Computed values

| compound | symmetry | case | measured | method | remark | result |
|---|---|---|---|---|---|---|
| orthorhombic ordered Sc₀.₅Al₀.₅N | Pna2₁ | - | - | DFT-HSE06 | - | theoretical VBM–CBM gap 4.34 eV |
| BaPbZr2O6 | Amm2 | - | - | DFT-PBE | - | enthalpy of formation -2.89 eV/atom |
| monoclinic C3 Ge13 | Cm | - | - | MACE-MPA-0 (machine-learned potential) | - | B_0 89 GPa |
| monoclinic Al3 As3 N8 | Pm | - | - | PET-OMat-S (machine-learned potential) | without LO-TO splitting | maximum zone-center phonon frequency (no LO-TO splitting) 944 cm-1 |
| monoclinic As1 Co1 O5 Sr1 | C2 | - | - | PBE+U | - | atomic volume 14.7 Å3/atom |
| hexagonal ordered Hf₀.₅Zr₀.₅ | P6̄m2 | - | - | LAK | - | N(E) within ~0.2 eV of E_F 0.680 states/eV per atom; avg. Fermi velocity v_F 4.193 10⁵ m/s |
| LiFeHf2O6 | Amm2 | - | - | DFT-PBEsol | not the ground state | largest single-site spin moment (m_max) 3.902 μ_B |
| HfSnS4 | P-4m2 | - | - | PET-MAD-S 1.6 (machine-learned potential) | - | enthalpy of formation -0.91 eV/atom |
| monoclinic Si | C2/m | - | Si (Fd-3m): volume = 20.02 Å³/atom (298 K, diffraction) | DFT-r2SCAN | - | atomic volume 21.0 Å3/atom |
| trigonal Ga2 N3 Y1 | P3̄m1 | - | - | HSE03 | - | theoretical direct gap E_g,dir 2.283 eV |
| rhombohedral Co3 Pd2 | R3̄m | - | - | MEAM (force field) | - | atomic volume 12.7 Å3/atom |
| orthorhombic Ca1 I1 Sb1 | Fmmm | - | - | PET-MAD-S 1.6 (machine-learned potential) | - | enthalpy of formation -1.02 eV/atom |
| monoclinic Li2 S4 Sc1 Ta1 | P2/m | -1.5% axial strain in the [010] direction | - | DFT-PBE | - | maximum distance from Li to its first-shell neighbors 2.649 Å; mean transverse strain ε_trans 0.313 % |
| SnPbS4 | P3m1 | - | - | DFT-PBE | - | harmonic mean of the directional hole effective masses 0.990 mₑ |
| monoclinic Pb2 Sc2 Te5 | Cm | - | - | DFT-PBE | - | theoretical direct gap E_g,dir 0.974 eV |
| tetragonal Fe2 Mg1 O4 | I4₁/amd | +1.6% isotropic strain within the (100) plane | unstrained Fe2 Mg1 O4 (P4122): volume = 9.98 Å³/atom (diffraction) | DFT-PBEsol | - | atomic volume 10.7 Å3/atom |
| trigonal Li2 N2 Th1 | P3̄ | under 9 GPa pressure | Li2 N2 Th1 (P-3) at ambient pressure: volume = 13.11 Å³/atom (diffraction) | DFT-r2SCAN | - | atomic volume 12.2 Å3/atom |
| tetragonal Mo2 O12 Te1 W1 | P4 | - | - | DFT-PBEsol | doubtful | harmonic mean of the directional hole effective masses 1.818 mₑ |
| monoclinic Mo7 Ti1 | C2/m | -3% axial strain in the [001] direction | - | EAM (force field) | - | atomic volume 15.6 Å3/atom |
| orthorhombic Ba1 O6 Sr1 Zr2 | Amm2 | - | - | DFT-PBEsol | - | energy relative to the ordered Pmm2 structure -3.530 meV atom⁻¹ |
| InGaNAs | P3m1 | +1.2% uniaxial strain along [1-100] | - | AM05 | - | atomic volume 19.3 Å3/atom |
| Na2Sb2TeSe3 | Pm | -3% biaxial strain in the (001) plane, other dimensions held | - | DFT-PBEsol | doubtful | static k value 41.8 |
| orthorhombic Li4 O4 Ti1 | Cmcm | -1% axial strain in the [001] direction | - | PET-OMat-S+D3(BJ) (machine-learned potential) | - | energy relative to the unstrained structure 0.363 meV atom⁻¹; uniaxial stress σ (positive in tension) -1.235 GPa |
| orthorhombic Cu3 Ni1 | Pmm2 | - | - | RPBE | - | N(E) within ~0.2 eV of E_F 0.538 states/eV per atom |